trigonal SbVS4 [P3m1, no. 156], (0001) biaxial strain, ε = -1% by vdW-DF-cx -> electronic DOS in a window of about ±0.2 eV centered on the Fermi energy 0.467 states/eV per atom, spin polarization around the Fermi energy 41.64 %, largest on-site spin moment 1.189 Bohr magnetons
kappa-Al2O3, (010) biaxial strain, ε = +2.4% by PBE -> mean atomic volume 10 Å³/atom [experiment: unstrained Al2O3 (Pna21): volume 9.03 Å³/atom (diffraction)]